Computed values

NaFeS2 (space group I-42d, no. 122) / hybrid DFT (HSE06) / calculated smallest direct gap: 2.738 eV / largest spin moment on one atom: 3.760 μB
C6H3Cl2NO2 (space group P21/m, no. 11), at 6 GPa / DSH / calculated smallest direct gap: 4.101 eV
C6H8O5 (space group P2/c, no. 13), at 1 GPa / r²SCAN+rVV10 / calculated smallest direct gap: 3.379 eV
Ba5SrTi4O14 (space group Amm2, no. 38) / hybrid DFT (HSE06) / calculated smallest direct gap: 3.377 eV
Cd3BeSSe3 (space group P3m1, no. 156) / SCAN0 / calculated smallest direct gap: 2.719 eV
Sr4Hf3O10 (space group I4/mmm, no. 139), +1% biaxial strain in the (110) plane / hybrid DFT (HSE06) / calculated smallest direct gap: 5.570 eV
Ti2N2S (space group Cmc21, no. 36), -2% uniaxial strain along [001] / HISS / calculated smallest direct gap: 2.536 eV
SbAlCl6 (space group C2/m, no. 12), +1% biaxial strain in the (010) plane, other dimensions held / HSE06+D3 / calculated smallest direct gap: 4.626 eV / energy relative to the unstrained cell: 0.109 meV/atom / mean in-plane stress, positive in tension: 0.080 GPa
MgHg4S2Se3 (space group R3m, no. 160), -2.25% biaxial strain in the (0001) plane / hybrid DFT (HSE06) / calculated smallest direct gap: 0.321 eV
half-Heusler TiPtSn (space group F-43m) / HSE03 / calculated smallest direct gap: 2.023 eV
Sn2Ge3Se2Te3 (space group C2/m, no. 12) / TASK / calculated smallest direct gap: 0.351 eV
C8H4N2 (space group P21/c, no. 14) / GW (G₀W₀@r²SCAN) / calculated smallest direct gap: 5.899 eV
As2SeTe2 (space group R-3m, no. 166), on the lattice of Sc2SeTe2 / DFT (r2SCAN) / calculated smallest direct gap: 0.675 eV
Pb3ZnSSe3 (space group Amm2, no. 38), at 0.5 GPa / M11 / calculated smallest direct gap: 5.225 eV
CO2 (carbon dioxide) (space group Pnma, no. 62) / r²SCAN0 / calculated smallest direct gap: 9.564 eV
HfZr3S3Se5 (space group Cm, no. 8), +3% shear strain between [010] and [100] / r²SCAN+D3(BJ) / calculated smallest direct gap: 0.805 eV
C6H3I3 (space group C2/c) / M06-2X / calculated smallest direct gap: 6.164 eV
YLuAl2O6 (space group P4/mmm), on the lattice of LaLuAl2O6 / hybrid DFT (HSE06) / calculated smallest direct gap: 4.707 eV
C22H12S4 (space group P-1, no. 2) / SG4 / calculated smallest direct gap: 1.607 eV
C18H10Cl2O2S2 (space group P-1), at 4 GPa / SG4 / calculated smallest direct gap: 1.135 eV; vs experiment: C18H10Cl2O2S2 (P-1) at ambient pressure: optical gap 2.08 eV (295 K, optical spectroscopy)
Cd5HgS3Te3 (space group Cm, no. 8), +1.6% biaxial strain in the (001) plane / M06-SX / calculated smallest direct gap: 1.193 eV
wurtzite cadmium selenide, +6.75% shear strain between [0001] and [11-20] / DFT (r2SCAN) / calculated smallest direct gap: 0.995 eV; vs experiment: unstrained CdSe (α, P63mc): band gap 1.74 eV (298 K)
Mo3S4Se2 (space group Cm, no. 8), at 6 GPa / TASK / calculated smallest direct gap: 1.208 eV
Ba2HfS4 (space group Pbam, no. 55) / GLLB-SC / calculated smallest direct gap: 3.054 eV